[DFT-PBEsol] hexagonal SrPdCu4 (space group #187) (remark: doubtful: the k-mesh, or the interpolation on it, may be too coarse): density of states within about 0.2 eV of the Fermi level = 0.283 states/eV per atom
[DFT-PBEsol] rhombohedral Fe3Zn (space group #166): volume = 10.9 Å³/atom
[DFT (LDA)] rhombohedral NpNi2 (space group #166): net magnetic moment = 0.00 μB/atom; vs lab value: NpNi2 (cubic Laves phase (MgCu2 type), Fd-3m): saturation moment per atom = 0.333 μB (magnetization)
[SevenNet-0 (machine-learned potential)] tetragonal CrSn2 (space group #140): volume = 19.8 Å³/atom; vs lab value: CrSn2 (Fddd): volume = 19.68 Å³/atom (diffraction)